Calculated properties

Within HSEsol, tetragonal Na2InAlTe4 [I-42m, no. 121] is found to have a theoretical band gap of 1.66 eV.
Within HSE06, orthorhombic Ca3In2O6 [Pbam, no. 55] is found to have an enthalpy of formation of -2.34 eV atom⁻¹.
Within Meep, on r²SCAN, orthorhombic La4As3S [Cmmm, no. 65] (gap: HSE06, wavelength: 193, period: 100, width: 30, height: 150) is found to have a wire-grid PER at 193 nm of 28.6 dB and a wire-grid transmittance T at λ = 193 nm of 28 %.
Within r²SCAN+rVV10, tetragonal Zn2SeS [P-4m2, no. 115] is found to have a net magnetization of 0.00 μB/atom.
triclinic Fe32O35 [P1, no. 1] was studied in r²SCAN+U, where its modulus of rigidity (G) equals 56 GPa and its modulus of elasticity equals 149 GPa.
Li2NiTiO4 [P2/m] was studied in Meep, on r²SCAN+U with the gap of HSE06, where its wire-grid PER at 365 nm equals 0.2 dB and its wire-grid transmittance T at λ = 365 nm equals 96 %.
Within r2SCAN, monoclinic Sc5S6 [C2/m, no. 12] is found to have a lowest principal value of ρ_e-ph at 300 K from r2SCAN with any correction for spin-orbit interaction of 23.32 micro-ohm cm.
orthorhombic ZnAlAsS (010) [Pca21, no. 29] was studied in r2SCAN, where its surface energy γ equals 0.37 J/m^2.
CuZr4S8 [F-43m] was studied in r2SCAN, where its density ρ equals 4.02 g/cm3, its energy relative to competing phases equals -4 meV atom⁻¹, its energy of cohesion equals 5.53 eV atom⁻¹ and its total density of states (TDOS) at E_F equals 0.28 per eV per atom.
orthorhombic BiCuTe2 [Pnma, no. 62] was studied in derived from perturbation theory for the dielectric response (r²SCAN), where its maximum refractive index n over all polarization directions equals 4.75 and its ⟨Z*⟩(Bi) equals 3.66 e.
monoclinic Ti2Cr2C3 [C2/m, no. 12] (NSP calculation) was studied in r2SCAN, where its enthalpy of formation equals -0.50 eV atom⁻¹.
Hf2NbTe2 [I4/mmm] was studied in Ziman's formula (on r²SCAN's electron-phonon coupling, with PBEsol's spin-orbit correction), where its relative increase in electron-phonon resistivity with temperature at 300 K in r²SCAN (spin-orbit correction included, if any) equals 0.354 % per K.
Within r²SCAN+U, MnSn(PO4)2 [P21/m] is found to have a theoretical band gap of 2.03 eV.
Within r2SCAN, monoclinic Ca8Fe3N8 [C2/m, no. 12] is found to have a spectral bandwidth of optical hyperbolicity of 0.00 eV, a C*_ab of 10, a perceptual lightness L* of 55, an a* (CIE 1976 L*a*b*) of 0.00, a yellowness (b*) of -10 and a solar absorptance of a flat surface of 76 %.
Within HSE06, CuHg2GaSe4 [I-42m] (temperature: 300) is found to have a phonon thermal conductivity along c at 300 K from Boltzmann transport calculations with the HSE06 hybrid functional of 1.07 W/(m K).
Within HSE06, Sc2Te3 [Immm] is found to have a volume per atom of 30.6 Å^3/atom. In the lab, Sc2Te3 (Fddd) shows a volume of 29.41 Å³/atom (298 K, diffraction).
cubic BiMg2O4 [Fd-3m, no. 227] was studied in r2SCAN, where its enthalpy of formation equals -2.11 eV atom⁻¹.
inverse spinel MgIn2O4 [P4122, no. 91] (temperature: 900, bands: hse06, carriers: electrons, doping: 19) was studied in strained cells' stresses (r²SCAN), where its P-wave modulus (AMSET input) equals 238 GPa.
Ta3Se2 [I4/mmm] was studied in vdW-DF3-opt2, where its density ρ equals 12.06 g/cm3, its energy relative to competing phases equals 31 meV atom⁻¹ and its total density of states (TDOS) at E_F equals 0.42 per eV per atom.
Within r²SCAN, from the optical spectrum, tetragonal PrPd2O4 [I41/a, no. 88] is found to have a ħω_p (Drude) of 2.24 eV.
Within G0W0 from HSE06, HgAs2O6 [P-31m] (start: HSE06) is found to have a minimum direct G0W0 band gap (HSE06 starting point) of 4.37 eV and a smallest vertical gap relative to the band gap E_g, both from HSE06-based G₀W₀ of 0.77 eV.
Within Meep, on r²SCAN+rVV10 with the gap of HSE06, triclinic MoTe4Br [P-1, no. 2] is found to have a wire-grid PER at 193 nm of 17.7 dB and a wire-grid transmittance T at λ = 193 nm of 26 %.
Within r²SCAN+rVV10, La2O2Te [P-3m1] is found to have a volume per atom of 22.4 Å^3/atom. As measured, La2O2Te (I4/mmm) has a volume of 22.13 Å³/atom (diffraction).
Within r2SCAN, hexagonal GdZnAl (10-12) [P63/mmc, no. 194] is found to have a work function Φ of 3.62 eV.
Within optB86b-vdW, hexagonal TaWSe4 [P-6m2, no. 187] is found to have an enthalpy of formation of -0.67 eV atom⁻¹.
Within r2SCAN, Ba4Zr3O10 [I4/mmm] is found to have a modulus of rigidity (G) of 77 GPa and a modulus of elasticity of 195 GPa.
orthorhombic CuZn2InS4 [Pmn21, no. 31] was studied in r²SCAN, for one domain at 0 K, where its absolute value of the piezoelectric charge constant d_33 along the c axis equals 3.0 pC/N.
orthorhombic BaCuScS3 [Cmcm, no. 63] was studied in HSE06, where its theoretical band gap equals 1.77 eV. In experiments on it, the band gap is 2.06 eV (powder, diffuse reflection spectroscopy).
Within r2SCAN, monoclinic Cu2ZnSiSeS3 [Cm, no. 8] is found to have a volume per atom of 18.6 Å^3/atom.
Within a model fitted to full electron-phonon transport (PBEsol, on bands fitted to HSE06's, with spin-orbit coupling), tetragonal BeO [P42/mnm, no. 136] is found to have an optimal orientation-averaged p-type S²σ from a model fitted to full e-ph matrix elements of 45 μW/(cm K²).
Within r2SCAN, Cu3Zn [P-6m2] is found to have a ratio of the second-largest to the largest principal plasma energy of 0.93, a solar absorptance of a flat surface of 20 %, a visible light transmittance of a film 10 nm thick of 30 %, a localised surface plasmon Q factor (−ε_1/ε_2) for 633 nm light of 1.44, a reflectance at 633 nm of 79 % and a difference in %R between polarizations (λ = 633 nm) of 3 points.
Within r²SCAN, for the best-conducting or the mean polarisation, Sr2Nb5O9 [P4/mmm] is found to have a threshold energy for interband transitions to give ε″ = 1 (most conductive or averaged polarisation) of 0.53 eV.